Simulation summary

| Compound | Space group | System | Theory | Remark | Result | lab value |
|---|---|---|---|---|---|---|
| trigonal AcScTeO6 | P312 | uniaxial [0001] strain of +2% | PBEsol | - | mean atomic volume 14.8 Å3/atom | - |
| monoclinic Ca2N2S | C2/c | +1.6% [010] uniaxial strain, lateral dimensions fixed | PBEsol | - | electronic density of states near the Fermi level (within about 0.2 eV) 0.509 states/eV per atom; strain-induced change in total energy 1.133 meV per atom; stress along the uniaxial loading direction (positive for tension) 1.305 GPa | - |
| rock-salt cadmium(II) selenide | - | biaxially strained by +1% in the (001) plane | MS-B86bl | - | mean atomic volume 23.6 Å3/atom | unstrained CdSe (P63mc): volume = 28.05 Å³/atom (diffraction) |
| rhombohedral HfTe2 (hafnium(IV) telluride) | R-3m | - | r2SCAN+D3(BJ) | - | density 7.568 g cm⁻³; mean nearest-neighbour (NN) spacing 2.882 angstrom; lattice parameter along the a axis 3.973 angstrom; unit-cell edge length c 20.88 angstrom; average nearest-neighbor distance at the 6-coordinate Hf site 2.882 angstrom | - |
| tetragonal Cu3PSe4 (copper selenophosphate) | I-42m | - | HSE06 | - | calculated Eg^dir 1.268 eV; hole effective mass mh* harmonically averaged over directions 0.304 m_e | Cu3PSe4 (Pmn21): band gap = 1.35 eV (optical band gap) |
| monoclinic SrAsH | P21/m | (010)-plane biaxial strain: +1.6%, cell clamped out of plane | PBEsol | - | lowest optical phonon frequency at Γ (imaginary shown as negative) 59.29 cm⁻¹ | - |
| Hg3ZnTe4 | Amm2 | - | r²SCAN | - | E_form -0.28 eV/atom | - |
| triclinic Cu2TeI3Br3 | P1 | - | r2SCAN+rVV10 | - | alloy formation enthalpy from the R-3 parent compounds Cu2TeBr6 and Cu2TeI6 5.067 meV per atom | - |
| tetragonal Sc2RuNi | P4/mmm | under 5 GPa | r2SCAN+rVV10 | - | electronic density of states near the Fermi level (within about 0.2 eV) 0.376 states/eV per atom | - |
| rhombohedral BeZn4S4Se | R3m | - | PET-OMAD-S+D3(BJ) (machine-learned potential) | - | G_VRH 34.67 GPa; E_Hill 91.05 GPa; elastic constant C11 127.2 GPa; elastic constant C12 60.57 GPa; elastic constant C13 48.83 GPa; elastic constant C33 161.4 GPa | - |
| TaTiMoP3 | R3 | - | PET-OMAD-S (machine-learned potential) | - | K0 185 GPa | - |
| NaAgGa2Te4 | I-4 | -0.75% biaxial strain in the (001) plane | WC | - | mean atomic volume 31.6 Å3/atom | - |
| triclinic C2FNO | P-1 | - | r2SCAN+D3(BJ)-ATM | doubtful | electron effective mass 4.21 m_e | - |
| rhombohedral ordered CdS0.25Se0.75 | R3m | biaxially strained by -2% in the (0001) plane | HSE06 | - | lowest optical phonon frequency at Γ (imaginary shown as negative) 28.64 cm⁻¹ | - |
| rhombohedral GeAs2Te4 | R-3m | biaxially strained by +2.4% in the (0001) plane | r2SCAN+rVV10 | doubtful | strain-induced change in total energy 9.132 meV per atom | - |
| SrAgGa | Imm2 | - | PET-OMAD-S (machine-learned potential) | - | E_form -0.40 eV/atom | - |
| rhombohedral NaAlS2 | R-3m | - | PBEsol | - | hole effective mass mh* harmonically averaged over directions 0.744 m_e; G_VRH 41.88 GPa; E_Hill 102.9 GPa; elastic constant C11 142.2 GPa; elastic constant C12 40.32 GPa | - |
| Ta2NbWSe6 | R3 | - | TM | - | electronic density of states near the Fermi level (within about 0.2 eV) 0.655 states/eV per atom | - |
| tetragonal ordered ZnS0.5Se0.5 | P-4m2 | under 4.5 GPa | HSE06 | - | calculated E_gap 2.95 eV | - |
| wurtzite ZnTe | P63mc | +4.5% uniaxial strain along [0001], other dimensions held | HSE06 | - | calculated E_gap 1.88 eV | ZnTe (P63mc): band gap = 2.3 eV (nanostructure, micro-photoluminescence of single nanowires at room temperature) |
| CdAlSbTe | R3m | - | DD-RSH-CAM | - | calculated E_gap 1.73 eV | - |
| AlN | P42/mnm | - | B3PW91 | - | calculated E_gap 5.61 eV | AlN (hexagonal, P63mc): band gap = 6.0 eV |
| tetragonal GdVO4 (gadolinium orthovanadate) | P4/nbm | -3% [110] uniaxial strain, lateral dimensions fixed | r²SCAN | without LO-TO splitting | ω_max(Γ) 831 cm⁻¹ | unstrained GdVO4 (I41/a): highest zone-centre phonon = 830 cm⁻¹ (Raman) |
| trigonal CaRh2O6 | P-31m | - | LDA | - | electronic density of states near the Fermi level (within about 0.2 eV) 0.919 states/eV per atom; spin polarization near the Fermi level 28.68 %; largest local magnetic moment (spin contribution) 0.426 μB | - |
| tetragonal WIr2Cu | I4/mmm | - | HSEsol | - | calculated E_gap 0.00 eV | - |
| triclinic CaMg3As2N6 | P1 | - | PBEsol | - | calculated Eg^dir 2.678 eV | - |
| rhombohedral CoMnO3 | R3 | - | PBEsol | - | density 6.243 g cm⁻³; mean nearest-neighbour (NN) spacing 1.883 angstrom; lattice parameter along the a axis 4.765 angstrom; unit-cell edge length c 13.14 angstrom; average nearest-neighbor distance at the 6-coordinate Mn site 1.919 angstrom | - |
| γ-molybdenum monocarbide | P-6m2 | (0001)-plane biaxial strain: +2%, cell clamped out of plane | PBEsol | without LO-TO splitting | ω_max(Γ) 577 cm⁻¹ | - |
| monoclinic TiTa5 | C2/m | - | HSE06 | - | electronic density of states near the Fermi level (within about 0.2 eV) 1.119 states/eV per atom | - |
| hexagonal SrNi3Si2 | P6/mmm | - | PBEsol | - | lowest optical phonon frequency at Γ (imaginary shown as negative) 74.51 cm⁻¹ | - |
| SrPb3S4 | Cmmm | - | PBEsol | - | E_form -0.97 eV/atom | - |
| rhombohedral HfGe4SiN8 | R3m | - | mBJ | - | calculated Eg^dir 2.628 eV | - |